| crystal | symmetry | case | experiment | theory | remark | result |
|---|---|---|---|---|---|---|
| perovskite O3TiY | Pnma | - | saturation moment per atom = 0.168 μB (orthorhombic GdFeO3-type perovskite, single crystal, 5 K, SQUID magnetometry) | r2SCAN | - | magnetic moment 0.20 μB/atom |
| Cd4InLiS12Zn6 (001) | P2/m | - | - | HSE06, as a correction to r2SCAN+rVV10 | - | ionisation energy by HSE06 at the most stable face 7.24 eV; electron affinity by HSE06 4.82 eV |
| BrCa2P | R-3m | - | - | r2SCAN+rVV10 | - | magnetic moment 0.00 μB/atom |
| Ni2Pt3 | R-3m | - | - | r2SCAN | - | bulk modulus 231 GPa |
| MgN3PZn | Cc | - | - | HSE06 | - | theoretical least direct gap 5.55 eV; density 4.23 g/cm³; energy above competing phases -1 meV/atom |
| Ca3O7Sn2 | Cmc2_1 | - | - | r2SCAN+rVV10 | - | bulk modulus 151 GPa |
| CoFe2 | P-3m1 | - | - | r2SCAN | - | density 8.27 g/cm³; energy above competing phases 6 meV/atom; cohesive energy 4.84 eV/atom; states at Fermi level 0.39 per eV per atom |
| Na7O6P | P2_1 | - | - | HSE06 | - | theoretical least direct gap 3.67 eV |
| SrCuSi | P63/mmc | (10-13) surface, slab: large | - | r2SCAN | - | adsorption energy of NH3 by r2SCAN -0.88 eV |
| CdTe | Pm-3n | (111) surface | CdTe (F-43m): ionisation energy = 5.7 eV; CdTe (cubic, F-43m): electron affinity = 4.28 eV | HSE06, as a correction to r2SCAN+rVV10 | - | ionisation energy by HSE06 at the most stable face 5.49 eV; electron affinity by HSE06 3.96 eV |
| BaGaI3 | Pnma | - | - | HSE06 | - | theoretical band gap 2.59 eV |
| CrCuO4 (201) | P2_1 | - | - | r2SCAN+U+rVV10 | perhaps lowered by a distortion | surface energy 0.61 J/m2 |
| Ca11ZrC24 | C2/m | - | - | DD-r2SCANH with spin-orbit coupling | - | theoretical band gap 1.42 eV |
| Ni3Pd2 | R-3m | - | - | r2SCAN | - | formation energy 0.07 eV/atom |
| B2IrLi2 | P4/mbm | - | - | r2SCAN | - | magnetic moment 0.00 μB/atom |
| CoO9V3 | C2/c | - | - | r2SCAN+U | - | shear modulus 28 GPa; Young's modulus 67 GPa |
| Cd18N19Zr36 | P3m1 | - | - | PBEsol | - | formation energy -1.08 eV/atom |
| AgIrNd2 | P2_1/m | - | - | r2SCAN | 4f moments left out | magnetic moment 0.00 μB/atom |
| MgO30Ti12Zn5 | Pm | - | - | r2SCAN | - | bulk modulus 187 GPa |
| Lu3CuSiS7 | P63 | (20-21) surface | - | r2SCAN | - | surface energy 0.69 J/m2 |
| O5SiSr3 | P4/ncc | - | - | r2SCAN | - | depth of the self-trapped hole's level 1.90 eV; hole self-trapping energy 0.78 eV |
| FrGaTe2 | I4/mcm | - | - | r2SCAN+rVV10 | - | volume 38.0 Å³/atom |
| AsB2P | Pna2_1 | H interstitial | - | r2SCAN+rVV10, against HSE06's band edges | - | defect's donor level, below the conduction-band bottom 1.29 eV; defect's acceptor level, above the valence-band top 0.61 eV; defect's deepest level, from the nearer band edge 0.61 eV; formation energy of interstitial H⁺ at the valence-band top 2.58 eV |
| Ba3Po6Si2 | R-3c | - | - | r2SCAN | - | density 6.17 g/cm³; energy above competing phases 43 meV/atom; cohesive energy 3.58 eV/atom |
| InS9Sc8Se3 | P-3m1 | - | - | r2SCAN | - | volume 24.3 Å³/atom |
| GdNi3 | P3m1 | neutral Ni vacancy | - | r2SCAN | - | change of the net moment by a vacancy 0.98 μB |
| AsIrS | Pmn2_1 | - | - | HSE06 | - | theoretical band gap 1.73 eV |
| Ba4Be3N2O6Si | C2 | - | - | r2SCAN+rVV10 | - | magnetic moment 0.00 μB/atom |
| D019 Ir3W | P6_3/mmc | - | - | r2SCAN+rVV10 | - | bulk modulus 393 GPa |
| S2Si | P2_1/c | - | - | r2SCAN+D4 | - | magnetic moment 0.00 μB/atom |
| Cu3Mn2Pt2 | C2/m | - | - | r2SCAN | - | magnetic moment 0.00 μB/atom |
| Ca2MnO6Sn (012) | P2_1/c | - | - | r2SCAN+U | - | surface energy 1.61 J/m2 |